Computed values

compound, symmetry, system, theory, V/N [A^3/atom], measured
BiScO₃, R32, -, r²SCAN, 14.0, BiScO3 (C2): volume 13.73 Å³/atom (diffraction)
BiV₃Sb, R3̄m, under biaxial strain of +1% in the (0001) plane, r²SCAN, 18.5, -